Simulation summary

Calculations on InS4Sb in P2/m (-0.5% strain applied along the [010] axis) with HSE06+D3 (remark: without LO-TO splitting) yield a maximum zone-center phonon frequency (no LO-TO splitting) of 361 cm⁻¹.
Calculations on AlMo2Nb in Ama2 (at the lattice parameters of WMo2Al) with PBEsol yield a dimensionless electron–phonon coupling λel-ph of 0.636 and a 300 K electron mean free path of 2.361 nm.
With PBEsol, we obtain for CuHfNi in I4mm (remark: without LO-TO splitting) a maximum zone-center phonon frequency (no LO-TO splitting) of 218 cm⁻¹.
With r²SCAN, we obtain for Rb2KTlBr4 in P2/m an E_f of -1.82 eV/atom.
Calculations on Ag2Mo3O16Te3 in C2 with SG4 yield a calculated smallest direct gap of 1.981 eV. Experiment gives Ag2Mo3O16Te3 (C2) a band gap of 2.85 eV.
Calculations on STeTi in P-3m1 ((0001)-plane biaxial strain: -3%) with HSEsol yield a calculated band gap of 0.00 eV.
With HSE06+D3, we obtain for hafnium tetrabromide (HfBr4) in P2/c an average distance between Hf and its 6 nearest neighbours of 2.623 Å.
Calculations on PtRh3 in Pmm2 with BEEF-vdW yield a calculated band gap of 0.00 eV.
Calculations on Nb3Ta2V in R-3m with RPA@r2SCAN yield an E_f of 0.09 eV/atom.
With r²SCAN, we obtain for PtRb2S2 in Immm a lowest optical phonon frequency at Γ (imaginary shown as negative) of 60.04 cm⁻¹, a direction-averaged optical dielectric constant of 4.922 and a directionally averaged long-wavelength refractive index of 2.219.
Calculations on In2Mg6O in P4/mmm with TM yield a volume per atom of 18.7 Å³/atom.
Calculations on scheelite-type hafnium silicate in I41/a ((110)-plane biaxial strain: +2.4%) with r²SCAN yield an εs of 15.1. Experimentally, unstrained HfSiO4 (I41/amd) has a static permittivity of 9.71 (powder, LCR meter at 1 MHz).
Calculations on NaAlSnO4 in I-4 with HSE06 yield a calculated smallest direct gap of 4.976 eV.
Calculations on BaCu2Sr in P4/mmm with r²SCAN yield a ρλ figure of merit for basal-plane transport of 12.72 10⁻¹⁶ Ω m² and a ρ0λ along c of 14.69 10⁻¹⁶ Ω m².
With PBEsol, we obtain for Ga2Se3TeZn in P1 a polycrystalline shear wave velocity of 2.126 km s⁻¹ and a Debye temperature ΘD from the average sound velocity of 240.0 K.
Calculations on Mo6CuAg in Pm-3 with PBEsol yield a density of states within about 0.2 eV of the Fermi energy of 0.806 states/eV per atom, a GH of 91.76 GPa, an E_Hill of 245.1 GPa, a C11 of 456.2 GPa, a C12 of 144.3 GPa and a C44 of 63.38 GPa.
Calculations on GaZnZr in F-43m with HSE06 (remark: doubtful: it includes the strain energy of another functional's geometry) yield an E_f of -0.17 eV/atom.
Calculations on AuLaSi2 in R-3m with PBEsol yield an E_f of -0.59 eV/atom.
With r²SCAN, we obtain for SnCd5Se5Te in P3m1 a density of states within about 0.4 eV of the Fermi energy of 0.128 states/eV per atom.
With PBEsol, we obtain for BaMgZnGa2 in I-4m2 an E_f of -0.34 eV/atom.
Calculations on AgRbS4Sc2 in P-6m2 (at the lattice parameters of RbKSc2S4) with r²SCAN (remark: without LO-TO splitting) yield a maximum zone-center phonon frequency (no LO-TO splitting) of 356 cm⁻¹.
With TM, we obtain for monoclinic GaTe in C2/m (+3% uniaxial strain along [010]) a calculated band gap of 0.88 eV. Experimentally, unstrained GaTe (C2/m) has a band gap of 1.67 eV (optical absorption and photoluminescence).
Calculations on YZn2 in P6/mmm with PBEsol yield a Debye temperature ΘD from the average sound velocity of 325.4 K.
With PBEsol, we obtain for Ca3Sn2Cu2As4 in P-3m1 an E_f of -0.69 eV/atom.
Calculations on GaPtW6 in Pm-3 with PET-OMat-S (machine-learned potential) yield a lowest optical phonon frequency at Γ (imaginary shown as negative) of 87.51 cm⁻¹.
With N12-SX, we obtain for CdS4Zn3 in P-4m2 a calculated band gap of 3.04 eV. As measured, Cd0.25Zn0.75S (alloy, P63mc) has a band gap of 3.2 eV (film, optical absorption).
With PET-OMAD-S (machine-learned potential), we obtain for AgAuPSbSr2 in Cm a bulk modulus B0 of 56 GPa.
With r²SCAN, we obtain for C6NbTa4V in P-3m1 a density of states within about 0.4 eV of the Fermi energy of 0.356 states/eV per atom.
With LDA, we obtain for Ba2LaO6Ta in C2/m (remark: doubtful: it includes the strain energy of another functional's geometry) an E_f of -3.42 eV/atom.
With PET-OMAD-S (machine-learned potential), we obtain for LiMgLaPd2 in I-4m2 (-0.8% uniaxial strain along [100]) a volume per atom of 20.1 Å³/atom.
With PBEsol, we obtain for C4SiTaZr2 in P3m1 ((11-20)-plane biaxial strain: -1.5%) a lowest optical phonon frequency at Γ (imaginary shown as negative) of 46.50 cm⁻¹.
Calculations on Al2CuNi in Fm-3m with r²SCAN yield a volume per atom of 12.3 Å³/atom.